## 2H-tantalum disulfide, atomically thin sheet, 1 layer
r2SCAN results
N(E) within ~0.2 eV of EF: 0.721 states/eV per atom

## WMo3SeSTe6 in Pm
rev-vdW-DF2 results
remark: doubtful
effective mass of electrons: 0.52 mₑ

## InSbSTe2 in R3m, P atom occupying a Te lattice site (6-fold site), 1 in 14
r²SCAN+D4 results
calculated energy gap between occupied and unoccupied states: 0.000 eV

## (100) Mg3F2Br4 surface in I4/mmm, 11.6 Å film
PET-MAD-S 1.6 (machine-learned potential) results
surface energy per unit area: 0.2 J m-2

## BaSrHfZrO6 in Pmmm
LAK results
cell volume per atom: 15 Å³ per atom

## Ga2Al2P3As in Pm, under +3.6% of biaxial strain in the (100) plane ({0001} on the underlying hexagonal axes)
PBEsol results
calculated widest DOS gap near the Fermi level EF: 0.782 eV
calculated energy gap between occupied and unoccupied states: 0.782 eV

## LaRu3B2 in P6/mmm, Y atom occupying a La lattice site, 25% Y
PBE results
N(E) within ~0.4 eV of EF: 0.719 states/eV per atom

## L11 NiCu
PBE results
cell parameter a: 2.510 Å
cell parameter along the c axis: 12.40 Å
D_calc: 8.998 g/cm^3
mean nearest-neighbour distance: 2.510 Å
shortest interatomic distance: 2.510 Å

## (010) AgAl3 surface in R-3m, 5.8 Å film
r2SCAN results
workfunction: 4.3 eV

## InGaAlAs3 in P6_3mc
r2SCAN results
E_f: -0.5 eV per atom

## orthorhombic MgGeN2 in Pna21
PBE0@PBE results
calculated band gap: 4.8 eV
experimental value: MgGeN2 (Pna21): band gap 4.28 eV (film, optical transmittance)

## WS2 in P63/mmc, sheet, 4 layers
rev-vdW-DF2 results
ionization energy: 5.3 eV
experimental value: WS2 (R3m): ionisation energy 5.74 eV (film, 1 layer)

## (110) InTl2GaSe4 surface in P2/m, 10.2 Å film
PBEsol results
E_vac − E_CBM: 4.8 eV

## zirconium silicon selenide (ZrSiSe) in P4/nmm, (101) facet, 13.2 Å film
LDA results
workfunction: 5.3 eV

## Fe2PtNi9 in P-3m1
PBE results
cell parameter a: 5.073 Å
cell parameter along the c axis: 6.195 Å
D_calc: 10.04 g/cm^3
mean nearest-neighbour distance: 2.494 Å
average nearest-neighbor distance around Fe (CN = 12): 2.524 Å

## Al4P2AsSb in Pmm2
r2SCAN results
remark: doubtful: it includes the strain energy of another functional's geometry
E_f: -0.5 eV per atom

## WGeSi in I4mm
PBE results
remark: without LO-TO splitting
ω_max(Γ): 362 cm^-1

## InGaSSe in P-6m2
SevenNet-0+D3(BJ) (machine-learned potential) results
bulk modulus B: 34 GPa

## GeSi5N8 in I-4, neutral Si monovacancy (site 1 of 2), 28-atom cell, from the pure elements
PET-OMat-S (machine-learned potential) results
formation energy: 10.1 eV

## YAlN2 in P3m1
PBE0@PBE results
calculated band gap: 3.7 eV

## zinc-blende silicon carbide, N atom occupying a C lattice site, 6.25% N
PBEsol+D3(BJ) results
calculated widest DOS gap near the Fermi level EF: 1.073 eV
calculated energy gap between occupied and unoccupied states: 0.000 eV
experimental value: undoped SiC (3C, F-43m): band gap 2.2 eV (298 K)

## Li3AlGa2S6 in C2
PBE+D3(BJ) results
directional harmonic mean hole mass ⟨1/mh*⟩⁻¹: 0.489 mₑ
arithmetic mean of the Voigt and Reuss shear moduli: 20.67 GPa
aggregate Young's modulus Y (VRH): 49.93 GPa
ω_max(Γ) of the simulation cell: 532.5 cm^-1
ΔE_mix vs. P-4m2 LiAlS2 and P-4m2 LiGaS2: 1.227 meV/atom

## manganese phosphide (MnP), slab model of the (100) surface, about 8 Å thick
LDA results
magnetization M: 0.9 Bohr magnetons per atom

## Pb2SSe in P4/mmm, neutral Pb monovacancy (next to 2 S and 4 Se), 32-atom cell
LDA results
calculated energy gap between occupied and unoccupied states: 0.000 eV